Simulation summary

Q: What does PBE give for orthorhombic AlIn$_{3}$Sb$_{2}$Bi$_{2}$ (Fmm2, #42) (-2% [010] uniaxial strain)?
A: The lattice constant a is 9.715 Å, the lattice constant b is 9.487 Å, the lattice constant c is 10.28 Å, the density is 7.240 g/cm³, the mean distance to the nearest neighbour is 2.952 Å and the shortest distance from Al to its first shell of neighbours is 2.841 Å.

Q: What does PBE give for rhombohedral Sc$_{3}$GaAl$_{4}$N$_{8}$ (R$\bar{3}$m, #166)?
A: The volume is 9.8 Å³/atom.

Q: What does WC give for trigonal PbCdS$_{2}$ (P3m1, #156)?
A: The mean electron effective mass is 0.39 m_e.

Q: What does LDA give for Ga6P4SbAs (Pm) (-1.2% biaxial strain in the (001) plane)?
A: The theoretical band gap is 0.43 eV.

Q: What does LDA give for CoAuAg2 (Pmm2) (spins ferromagnetic) (remark: doubtful: it includes the strain energy of another functional's geometry)?
A: The formation energy is 0.29 eV/atom.

Task: estimate the rev-vdW-DF2 result for monoclinic ScB$_{3}$N$_{4}$ (C2/m, #12).
Answer: volume 10.0 Å³/atom

Task: estimate the SevenNet-l3i5 (machine-learned potential) result for tetragonal BaSrTi$_{2}$O$_{6}$ (P4/mmm, #123) (P = 3 GPa).
Answer: volume 12.5 Å³/atom

Q: What does PBE+D3(BJ) give for trigonal HfSnS$_{4}$ (P$\bar{3}$m1, #164)?
A: The lattice constant a is 3.636 Å, the lattice constant c is 11.59 Å, the density is 5.321 g/cm³, the mean distance to the nearest neighbour is 2.561 Å, the shortest distance from Sn to its first shell of neighbours is 2.574 Å and the longest distance from Sn to its first shell of neighbours is 2.574 Å.

Q: What does MACE-MPA-0 (machine-learned potential) give for orthorhombic BaSnZr$_{2}$O$_{6}$ (Amm2, #38)?
A: The volume is 15.3 Å³/atom.

Q: What does PET-OMAD-S (machine-learned potential) give for cubic SiAs$_{2}$ (Pa$\bar{3}$, #205) (in the unit cell of SiP$_{2}$)?
A: The bulk modulus is 195 GPa.

Q: What does r2SCAN give for rock-salt TiN (Fm-3m)?
A: The volume is 9.5 Å³/atom.
In experiments on it, the volume is 9.49 Å³/atom (diffraction).

Q: What does PBEsol give for rhombohedral TiNbCAs (R3m, #160) (remark: without LO-TO splitting)?
A: The highest zone-center phonon frequency is 606 cm-1.

Task: estimate the PET-MAD-S 1.6 (machine-learned potential) result for orthorhombic In$_{2}$TeS (Ima2, #46) (-2.4% (001) biaxial strain).
Answer: energy relative to the unstrained cell 4.680 meV/atom and mean in-plane stress, positive in tension -1.052 GPa

Task: estimate the GW (G0W0@PBE) result for 2H-MoTe$_{2}$ (+2% (0001) biaxial strain).
Answer: theoretical band gap 0.89 eV
In experiments on unstrained MoTe2 (2H, P63/mmc), the band gap is 1.0 eV (bulk, indirect).

Q: What does PET-OMAD-S (machine-learned potential) give for monoclinic SbGaAs$_{2}$ (Pm, #6)?
A: The shear modulus (Hill average) is 9.61 GPa and the Young's modulus (Hill average) is 25.81 GPa.

Task: estimate the SevenNet-l3i5 (machine-learned potential) result for orthorhombic MnCu$_{7}$Sb$_{4}$ (Amm2, #38).
Answer: formation energy 0.03 eV/atom

Task: estimate the HSE06@PBE result for GaAlAsSb (P3m1) (+1% biaxial strain in the (0001) plane).
Answer: theoretical smallest direct gap 0.784 eV

Task: estimate the PBE result for K3Co2Cl7 (I4/mmm).
Answer: net magnetic moment 0.49 μB/atom

Task: estimate the PET-MAD-S 1.6+D3(BJ) (machine-learned potential) result for monoclinic Sb$_{2}$SSeI$_{2}$ (P2$_{1}$/m, #11).
Answer: lowest optical phonon at the zone centre (negative if imaginary) 27.65 cm⁻¹

Task: estimate the LDA result for Pb2SSe (Amm2) (remark: doubtful: it includes the strain energy of another functional's geometry).
Answer: formation energy -0.50 eV/atom

Q: What does r2SCAN give for a sheet of GeIn2Te4 (+0.75% biaxial strain in its plane)?
A: The mean distance to the nearest neighbour is 2.918 Å, the height between the outermost atoms is 10.29 Å, the shortest distance from In to its first shell of neighbours is 2.875 Å and the longest distance from In to its first shell of neighbours is 3.197 Å.

Task: estimate the r2SCAN result for Mo3Sn (Pm-3n) (on the lattice of Nb3Sn).
Answer: theoretical band gap 0.00 eV

Q: What does PBEsol give for a sheet of BiInSb4Te9?
A: The lattice constant a is 4.249 Å, the lattice constant b is 22.06 Å, the mean distance to the nearest neighbour is 2.986 Å, the height between the outermost atoms is 7.396 Å, the shortest distance from Sb to its first shell of neighbours is 2.923 Å and the longest distance from Sb to its first shell of neighbours is 3.170 Å.

Task: estimate the optB88-vdW result for orthorhombic Ca$_{2}$In$_{2}$O$_{5}$ (Ima2, #46) (remark: doubtful).
Answer: hole mass (harmonic mean over directions) 0.903 m_e